Simulation summary

orthorhombic Sn2PbMgTe4 [No. 74], ordered Imma structure with 46% unlike-atom pairs by GAM -> formation energy -0.20 eV per atom
Nb2C [P-3m1] by PBEsol+DMFT -> largest lasting moment of a d shell in the paramagnet 0.038 μB, largest instantaneous moment of a d shell 1.682 μB, mass enhancement of the quasiparticles 1.078
hexagonal ZnMn6Ge [No. 187] by HSE06 -> magnetic moment 3.21 μB per atom
monoclinic K2Ti4O9 (potassium tetratitanate) [No. 12], ε_[010] = -1.2%, uniaxial by SevenNet-l3i5 (machine-learned potential) -> energy relative to the unstrained cell 0.965 meV/atom, uniaxial stress, positive in tension -1.860 GPa
rhombohedral LiNCO [No. 160] by HSE06 -> volume 11.0 Å³ per atom
orthorhombic Ca3BaS4 [No. 65], P-1 site ordering by PET-OMat-S (machine-learned potential) -> formation energy -2.08 eV per atom
orthorhombic Pd4Ni3La2 [No. 69] by PBEsol -> formation energy -0.50 eV per atom
cubic RhZnTe [No. 216], +1.2% biaxial strain parallel to (110) by r2SCAN -> density 8.477 g/cm³, mean distance to the nearest neighbour 2.652 Å, shortest distance from Rh to its first shell of neighbours 2.651 Å, longest distance from Rh to its first shell of neighbours 2.670 Å, strain normal to the (110) plane -1.698 %
monoclinic Cu7Ti2 [No. 12] by MACE-MPA-0 (machine-learned potential) -> formation energy -0.05 eV per atom
orthorhombic NbLu3O7 [No. 62] by vdW-DF (remark: doubtful: it includes the strain energy of another functional's geometry) -> formation energy -3.49 eV per atom
GdCoGe3 [Pmn21] by r2SCAN -> bulk modulus 101 GPa
orthorhombic Zr3SiP [No. 63] by SOGGA11 -> volume 20.4 Å³ per atom
rhombohedral ZrSc8N6 [No. 148] by LDA -> density of states within about 0.4 eV of the Fermi level 0.385 states/eV per atom
BaCdBiH [P4/nmm], on the lattice of BaCdBiF by PBEsol -> shear modulus (Hill average) 15.16 GPa, Young's modulus (Hill average) 38.97 GPa, elastic constant C11 79.96 GPa, elastic constant C12 18.68 GPa, elastic constant C13 21.80 GPa, elastic constant C33 26.50 GPa
monoclinic AgNi2S4 [No. 10] by MACE-MPA-0 (machine-learned potential) (remark: without LO-TO splitting) -> highest zone-center phonon 370 cm⁻¹
rhombohedral CrPbZnMgO6 [No. 146] by PBEsol+DMFT -> largest lasting moment of a d shell in the paramagnet 0.121 μB, largest instantaneous moment of a d shell 1.765 μB
Na2SeS [P63mc], -1.6% biaxial strain in the (10-10) plane by GLLB-SC (remark: doubtful) -> hole mass (harmonic mean over directions) 1.008 m_e
tetragonal CuBaAs [No. 109] by HSE06 (remark: doubtful) -> calculated smallest direct gap 0.800 eV
CdAl2O4 [Imma] by LDA (remark: doubtful: it includes the strain energy of another functional's geometry) -> formation energy -2.52 eV per atom; vs experiment: CdAl2O4 (phase not stated): formation enthalpy -1919 kJ/mol, or -2.8413 eV/atom (298 K)
rhombohedral WMn3O6 [No. 148], ε_[11-20] = -1%, uniaxial by LDA+U+SOC (remark: not the ground state) -> largest spin moment on one atom 4.555 μB, largest orbital moment on one atom, in size 0.019 μB; vs experiment: unstrained WMn3O6 (Ni3TeO6-type, R3): ordered moment 4.4 μB (for Mn, 5 K, neutron powder diffraction)
Mg2PdAl [P4/mmm], -3.6% uniaxial strain along [100], other dimensions held by r2SCAN -> mean distance to the nearest neighbour 2.817 Å, shortest distance from Pd to its first shell of neighbours 2.817 Å, longest distance from Pd to its first shell of neighbours 2.879 Å
cubic Pt4LaBa [No. 216] by PBEsol -> volume 19.8 Å³ per atom
rhombohedral PdPt3Se8 [No. 166] by HSE06+D3(BJ) (remark: doubtful: it includes the strain energy of another functional's geometry) -> formation energy -0.38 eV per atom
tetragonal Pd3ScIn2 [No. 123] by r2SCAN (remark: without LO-TO splitting) -> highest zone-center phonon 242 cm⁻¹
tetragonal Nb3B2 [No. 127] by LDA (remark: doubtful: it includes the strain energy of another functional's geometry) -> formation energy -0.68 eV per atom
Cs2TaOCl5 [I4mm] by r2SCAN -> hole mass (harmonic mean over directions) 1.993 m_e
Hf4CuAl [P4/mmm], on the lattice of Ti4CuAl by optB88-vdW -> density of states within about 0.2 eV of the Fermi level 0.651 states/eV per atom
orthorhombic Al3TaTi2 [No. 65], ε_[100] = -3.6%, uniaxial by SOGGA11 -> reflectance at 589 nm 51.33 %, refractive index at 589 nm 3.106, extinction coefficient at 589 nm 2.944, refractive index at 193 nm 1.440, extinction coefficient at 193 nm 2.904
RbMgCrCl6 [P312] by r2SCAN (remark: doubtful: two programs disagree under PBEsol) -> hole mass (harmonic mean over directions) 6.268 m_e
NbSn2S6 [R-3] by rVV10 -> lowest optical phonon at the zone centre (negative if imaginary) -102.6 cm⁻¹
monoclinic C6N6S3 [No. 4] by r2SCAN+D3(BJ) -> electron effective mass 1.51 electron masses
tetragonal GaFe8N4 [No. 87] by r2SCAN -> formation energy 0.17 eV per atom